Simulation summary

When RbMgH2F (space group P4/mmm) (+0.75% [110] uniaxial strain) is calculated with HSE06, the volume is 13.8 Å³/atom.

When wurtzite BP (space group P6_3mc) (-1.6% [0001] uniaxial strain) is calculated with r2SCAN, the volume is 11.5 Å³/atom. Measurements on unstrained BP (F-43m) find a volume of 11.68 Å³/atom (diffraction).

We ran PBEsol on half-Heusler LiCaP and found that its volume is 22.1 Å³/atom.

When Sr2TiO4 (space group Pbam) is calculated with PBEsol, the hole mass (harmonic mean over directions) is 1.137 m_e, the shear modulus (Hill average) is 63.87 GPa, the Young's modulus (Hill average) is 163.2 GPa, the Poisson's ratio (Hill average) is 0.278 and the longitudinal speed of sound in a polycrystal is 6.416 km/s.

We ran PBEsol on GaAlSSe2 (space group Cc) and found that its bulk modulus is 32 GPa.

When Al4PAsSb2 (space group Amm2) is calculated with LDA, the longitudinal speed of sound in a polycrystal is 5.516 km/s, the transverse speed of sound in a polycrystal is 3.137 km/s and the elastic Debye temperature is 357.2 K.

When LuInN2 (space group I41/amd) is calculated with PET-OMAD-S (machine-learned potential), the volume is 12.7 Å³/atom.

We ran PBEsol on BaLaPd2 (space group P4/mmm) and found that its elastic Debye temperature is 173.0 K.

We ran HSE06 on TiTa4Mo (space group C2/m) (remark: without LO-TO splitting) and found that its highest zone-center phonon is 251 cm-1.

When In3GaBi4 (space group I-42m) is calculated with PBEsol, the lowest optical phonon at the zone centre (negative if imaginary) is 20.52 cm⁻¹.

When MgLaNi2P2 (space group P-3m1) is calculated with SevenNet-l3i5 (machine-learned potential) (remark: without LO-TO splitting), the highest zone-center phonon is 306 cm-1.

When CaZnGa (space group P6_3/mmc) is calculated with PBEsol, the density of states within about 0.2 eV of the Fermi level is 0.414 states/eV per atom, the shear modulus (Hill average) is 40.53 GPa, the Young's modulus (Hill average) is 96.07 GPa, the elastic constant C11 is 139.3 GPa, the elastic constant C12 is 25.97 GPa and the elastic constant C13 is 29.59 GPa.

We ran PBEsol on AgCuIn2Se4 (space group I-42m) and found that its shear modulus (Hill average) is 18.24 GPa, its Young's modulus (Hill average) is 49.61 GPa, its elastic constant C11 is 73.90 GPa, its elastic constant C12 is 52.87 GPa, its elastic constant C13 is 51.34 GPa and its elastic constant C33 is 71.74 GPa.

We ran PET-OMAD-S (machine-learned potential) on LaZn4Ag2 (space group I4/mmm) and found that its elastic constant C44 is 14.97 GPa, its Poisson's ratio (Hill average) is 0.343, its longitudinal speed of sound in a polycrystal is 3.826 km/s, its transverse speed of sound in a polycrystal is 1.871 km/s and its elastic Debye temperature is 241.0 K.

When Mn2Ge (space group P6_3/mmc) is calculated with LDA, the magnetic moment is 1.19 μB/atom.

When GaO (space group Immm) (under 4 GPa) is calculated with PBEsol, the volume is 12.9 Å³/atom.

When HfNi2Cu (space group I4/mmm) is calculated with r2SCAN, the resistivity times mean free path, ρλ (in the basal plane) is 13.97 10⁻¹⁶ Ω m² and the resistivity times mean free path, ρλ (along c) is 10.95 10⁻¹⁶ Ω m².

When RbBaP (space group P6_3/mmc) is calculated with PBEsol, the electron effective mass is 0.28 m_e.

We ran PBEsol on Ca2SiSe2S2 (space group Cc) and found that its static dielectric constant is 12.5.

When CaThI6 (space group C2/m) is calculated with rVV10, the volume is 44.0 Å³/atom.

We ran PBEsol on InGa2AlP4 (space group I-42m) (remark: without LO-TO splitting) and found that its highest zone-center phonon is 445 cm-1.

We ran HISS on L12 VCo3 and found that its calculated band gap is 0.00 eV.

When Y3Ru2In (space group P4/mmm) (+2% biaxial strain in the (110) plane) is calculated with PBEsol, the density of states within about 0.2 eV of the Fermi level is 0.536 states/eV per atom, the energy relative to the unstrained cell is 6.250 meV/atom and the mean in-plane stress, positive in tension is 2.243 GPa.

We ran DD-r²SCANH on Ba2PbSnSe3S (space group Pm) (uniaxial [001] strain of +2%, laterally clamped) and found that its calculated smallest direct gap is 2.171 eV.